Computed values

the AlIn₂NAs₂ (112̄0) surface [P3m1] (7.9 Å film) was studied in r²SCAN+D3(BJ)-ATM, where its theoretical energy band gap equals 0.9 eV.
Within HSE06, the PtMoHf₂Si₂ (010) surface [Pmn2₁] (13.4 Å film) is found to have a theoretical energy band gap of 0.0 eV.
In₄Au₃AgO₈ [R3̄m] was studied in r²SCANh, where its theoretical energy band gap equals 1.2 eV.
Within LDA, the BaSbAsO₆ (112̄0) surface [P312] (5.1 Å film) is found to have a theoretical energy band gap of 2.7 eV.
Within HSE06, the WYN₃ (001) surface [Cmcm] (6.0 Å film) is found to have a theoretical energy band gap of 3.1 eV.
NbTe₂ (niobium(IV) telluride) [P6₃/mmc] was studied in rev-vdW-DF2, where its theoretical energy band gap equals 0.0 eV. Measurements on NbTe2 (C2/m) find a band gap of 0 eV (a metal, no gap).
the Ag₂RhZr (100) surface [I4/mmm] (7.6 Å film) was studied in HSEsol, where its theoretical energy band gap equals 0.0 eV.
Within LDA+SOC, a (001)-oriented surface of Rb (elemental rubidium) [I4/mmm] (5.3 Å film) is found to have a theoretical energy band gap of 0.0 eV. Experimentally, bulk Rb (Im-3m) has a band gap of 0 eV (a metal, no gap).
the BiF₂Cl (001) surface [Cmcm] (3.6 Å film) was studied in HSE06, where its theoretical energy band gap equals 4.4 eV.
Within HSE06, the Ni₄CoFe₅ (110) surface [P4/mmm] (5.2 Å film) is found to have a theoretical energy band gap of 0.0 eV.
Within HSE06, AlIrLa [Pnma] is found to have a theoretical energy band gap of 0.0 eV.
The (001) surface of V [Pm-3n] (11.2 Å film) was studied in MS-PBEl, where its theoretical energy band gap equals 0.0 eV. Experiment gives bulk V (phase not stated) a band gap of 0 eV (metallic, no gap).
Within HSE06, InCe₂ [P6₃/mmc] is found to have a theoretical energy band gap of 0.0 eV.
InPd₂Hf [P4/mmm] was studied in r²SCAN, where its theoretical energy band gap equals 0.0 eV. As measured, InPd2Hf (Heusler, Fm-3m) has a band gap of 0 eV (a metal, no gap).
the Nb₃Ti₂N₅ (110) surface [I4/mmm] (8.6 Å film) was studied in HSE06, where its theoretical energy band gap equals 0.0 eV.
Within rev-vdW-DF2, Al₃NiY [Pnma] is found to have a theoretical energy band gap of 0.0 eV.